Simulation summary

Compound, Symmetry, System, Functional, Remark, Work function [eV], measured
niobium nitride (NbN), -, "(10-10) thin film, roughly 8 Å in thickness, outermost Nb sites occupied by Hf", PBE, -, 3.9, -
cobalt nickel silicide (CoNiSi4), No. 166, "(10-10)-oriented surface, film thickness 6.5 Å", r2SCAN, -, 4.9, -
CoTi intermetallic, No. 221, "(110)-oriented surface, film thickness 8.3 Å", PBE, doubtful, 4.0, -
indium selenide (InSe), -, "silicon on the indium site in a sheet, site fraction 1/18", LDA, doubtful, 4.3, -
WMo intermetallic, -, "(001) thin film, thickness ≈ 13 Å, indexed as {110} in the underlying cubic cell, Nb substituted for the outermost Mo", PBEsol+SOC, -, 4.7, -
FeB4, Pnnm, "(010) surface, 7.9 Å film", LDA, doubtful, 6.0, -
ZrSiC2(10-10) slab, No. 186, film thickness 14.6 Å, PBE, "doubtful: the cells may differ in a second way, such as a distortion that only some of them made, so their differences needn't come from the stated change", 4.0, -
nickel cobalt silicide (NiCo2Si6), No. 164, "(11-20)-oriented surface, film thickness 3.8 Å", PBEsol, -, 4.8, -
L10 FePt, P4/mmm, "(110) surface, 5.7 Å film", LDA, -, 5.4, -
indium antimonide (InSb), -, "(110) thin film, roughly 9 Å in thickness, outermost Sb sites occupied by N", PBE+D3, -, 4.5, -
Cu3SbSe4(100) slab, No. 121, film thickness 5.6 Å, WC, -, 5.2, -
W3MoSi8, Cmmm, "(010) surface, 7.9 Å film", r2SCAN, -, 4.6, -
Sb2Se3, -, "Hg substituting for Sb in a sheet, 1 in 14", PBE, doubtful, 5.5, -
bcc Fe, Im-3m, "(001) surface, 18.5 Å film", PBEsol, -, 4.0, work function = 4.67 eV ((001) face)
PtPdGeSi(100) slab, No. 31, film thickness 3.6 Å, PBEsol, -, 4.8, -
Al2PAs(11-20) slab, No. 166, film thickness 12.7 Å, r2SCAN, -, 4.8, -
InSbTe3, No. 12, "2D sheet, 2-layer-thick film", r2SCAN+rVV10, -, 5.1, -
chromium zinc telluride (CrZnTe2), No. 166, "(11-20)-oriented surface, film thickness 7.9 Å", PBEsol, not the ground state, 4.3, -
CoPtNi, Imm2, "(010) surface, 9.1 Å film", vdW-DF-cx, -, 4.8, -
hafnium zirconium nitride (HfZr2N3), No. 139, "(110)-oriented surface, film thickness 9.1 Å", PBEsol, -, 2.2, -
TaNbS4, P2/m, "sheet, 1 layer", optB88-vdW, -, 5.5, -
CoAl intermetallic, No. 166, "(11-20)-oriented surface, film thickness 9.4 Å", LDA, -, 4.4, -
TiNb intermetallic, No. 141, "(110)-oriented surface, film thickness 4.6 Å", PBEsol, -, 4.4, -
niobium phosphide (NbP), No. 187, "(11-20)-oriented surface, film thickness 8.2 Å", PBEsol+SOC, -, 4.1, -